DFT results

In experiments on WTe2 (1T' monolayer, Pmn21), the band gap is 0.06 eV (monolayer, film, ARPES). Calculations on 2H-WTe2 (space group P63/mmc) with optPBE-vdW yield a theoretical band gap of 0.90 eV.
With HSE06, we obtain for orthorhombic Sc5PS4 (space group Immm) a theoretical band gap of 0.00 eV.
With SG4, we obtain for a (11-20) slab of hexagonal LaPdP (space group P63/mmc) (8.5 Å film) (remark: doubtful: the gap is so narrow that the bands may be crossed or inverted) a theoretical band gap of 0.08 eV.
Calculations on rhombohedral SrCeN2 (space group R-3m) with HSE06 yield a theoretical band gap of 2.12 eV.
Calculations on a (001) film of LaAuIn (about 12 Å thick (on the ordered crystal's own axes)) with PBEsol+D4 yield a theoretical band gap of 0.00 eV.
With HSEsol, we obtain for a (11-20) slab of trigonal ordered Hf0.5Zr0.5NbN2 (space group P3m1) (7.6 Å film) a theoretical band gap of 0.00 eV.
Calculations on the (100) surface of Pb2HgS3 (space group C2/m) (6.0 Å film) with HISS+SOC yield a theoretical band gap of 0.49 eV.
Calculations on a (110) film of TiMoGe4 (about 8 Å thick (on the ordered crystal's own axes), with Al for the outermost Ge) with PBEsol yield a theoretical band gap of 0.00 eV.